| crystal | symmetry | case | functional | result | measured |
|---|---|---|---|---|---|
| NaNbO2 | P6_3/mmc | - | r²SCAN | largest principal effective mass of holes 1.41 m0; splitting between the top two valence bands at the VBM 0.48 eV; smallest splitting between the lowest and next conduction bands near the conduction band minimum 0.04 eV; minimum splitting between the top two valence bands near the VBM 0.23 eV; magnitude of the exchange splitting of the conduction band edge 0.00 eV; energy separation between the VBM and the opposite-spin valence band edge 0.00 eV | - |
| Mg2SnAs2 | P-3m1 | - | HSE | ε(0) 160 | - |
| ReAlGe | P4/nmm | - | r2SCAN+rVV10 | density 11.11 g/cm3; cohesive energy 5.45 eV/atom | - |
| Li3Al2Ta3O12 | R3 | - | at 0 K, r2SCAN | largest clamped electro-optic coefficient 15.85 pm/V; n³r^S in the optimum orientation 147.1 pm/V; highest ratio of constant-strain n³r to relative permittivity along the field 4.33 pm/V | - |
| AgAu3O6 | I4_1/a | - | HSE | calculated band gap E_g 0.8 eV | - |
| NiZnAl2 | Fm-3m | - | r²SCAN | V/N 13 Å³ per atom | - |
| Cu2BeSiSe4 | I-4 | - | r²SCAN | net magnetization 0.0 μ_B/atom | - |
| pyrophanite (manganese titanate) | R-3 | - | r2SCAN+U | net magnetization 0.0 μ_B/atom | - |
| MgZr2RuH4 | P4/mmm | - | GGA-PBEsol | V/N 11 Å³ per atom | - |
| Na2W2O7 (sodium ditungstate) | Cmce | gap: G0W0 | the Bethe-Salpeter equation (on r2SCAN's bands) | BSE binding energy of the lowest singlet exciton 2.054 eV; splitting between the lowest singlet and the lowest bright exciton 318 meV; energy difference ΔE between the first non-dark singlet state and the lowest singlet state 0.000 meV; total oscillator strength of the lowest bright exciton 0.44 per nm³; oscillator strength of the first bright exciton along its strongest polarization direction 1.3 per nm³; E(S_1) − E(T_1) 352.3 meV | - |
| La2ThBe3Si3 | P6_3/mmc | - | PBEsol, at 300 K with vibrations | atomic volume at room temperature with phonon contributions (PBEsol) 19.53 Å³ per atom | - |
| Mg4BeSi10O25 | Cc | - | r2SCAN, of the electrons alone, at long wavelengths | RI 1.515; birefringence δ 0.016 | - |
| RbBi2F7 | Pmmn | - | r²SCAN | net magnetization 0.0 μ_B/atom | - |
| YSc2Se3Cl3 | Pmmn | - | r2SCAN+rVV10 | electron effective mass m* 2.05 m0 | - |
| AgNbO3 | Pmc21 | - | HSE | calculated lowest direct bandgap 3.41 eV | AgNbO3 (Pbcm): band gap 2.8 eV (polycrystal, UV-vis absorption) |
| Nb12SnGe2Te | Fm-3 | - | r²SCAN | maximum local magnetic moment 0.05 μB; saturation magnetization 0.04 T; absolute spin polarisation at the Fermi level 23 % | - |
| Ga2Te3 | Imm2 | - | HSE | calculated lowest direct bandgap 1.17 eV | - |
| Ag3PS4 (silver thiophosphate) | Pmn2_1 | - | r²SCAN | ion-clamped dielectric constant (r²SCAN) 6.44 | - |
| TlFe3Te3 | P6_3/m | - | r2SCAN+rVV10 | V/N 23 Å³ per atom | volume 22.84 Å³/atom (diffraction) |
| Hg3AlOF7 | Cm | - | r2SCAN+D4 | net magnetization 0.0 μ_B/atom | - |
| Na3AgO | Pm-3m | - | r²SCAN | density 3.30 g/cm3; cohesive energy 2.51 eV/atom | - |
| NaWO3 | Pm-3m | - | r2SCAN, from the Fermi surface | mean plasma energy ħω_p 5.42 eV | - |
| SnS2 | R-3m | temperature: 600, doping: 20 | a relaxation time of 10 fs in r2SCAN with spin-orbit coupling | n-type PF_max (600 K, τ = 10 fs) 25.6 μW/(cm K²); (S²σ)_max for hole doping (CRTA, τ = 10 fs, T = 600 K) 109.1 μW/(cm K²) | - |
| Sc2GeTe | R-3m | - | r2SCAN+rVV10 | V/N 23 Å³ per atom | - |